DFT results

compound	space group	system	theory	atomic volume [Å^3/atom]	experiment
rhombohedral BrCl3Pb	R3m	no spin	rev-vdW-DF2	38.8	-
tetragonal scandium zirconium titanium nitride Sc2ZrTiN4	I4/mmm	-	r2SCAN	11.0	-
monoclinic uranium molybdenum oxide UMoO6	P2_1/m	-	r²SCAN+rVV10	12.8	UMoO6 (P21/c): volume = 16.21 Å³/atom (diffraction)
B2 ZrRu	Pm-3m	-	r²SCAN+rVV10	17.2	volume = 17.21 Å³/atom (diffraction)
triclinic copper platinum oxide CuPt7O16	P-1	-	r2SCAN	10.6	-
cubic SrPd3 intermetallic	Pm-3m	-	r2SCAN	18.6	-
hexagonal LuAuIn intermetallic	P-62m	-	r²SCAN+rVV10	21.4	-
tetragonal Hf2Sb3Te	P4/nmm	-	r²SCAN+rVV10	24.3	-
rhombohedral strontium lead selenide SrPbSe2	R-3m	-	r²SCAN+rVV10	29.9	-
tetragonal holmium nickel copper silicide HoNiCuSi2	P4/nmm	-	r2SCAN	15.0	-
monoclinic cesium aluminum sulfide CsAlS2	C2/c	-	r2SCAN	31.3	-
monoclinic cesium copper niobium telluride Cs3Cu3Nb2Te8	C2/c	-	r²SCAN+rVV10	34.4	-